| compound | symmetry | method | result | measured |
|---|---|---|---|---|
| intermetallic HoTl | P4/mmm, tetragonal | DFT-PBE | volume 26.9 Å³ per atom | HoTl (Pm-3m): volume 25.74 Å³/atom (diffraction) |
| As1 K1 Mn4 Se3 | Cmcm, orthorhombic | r²SCAN+rVV10 | formation energy -0.88 eV per atom | - |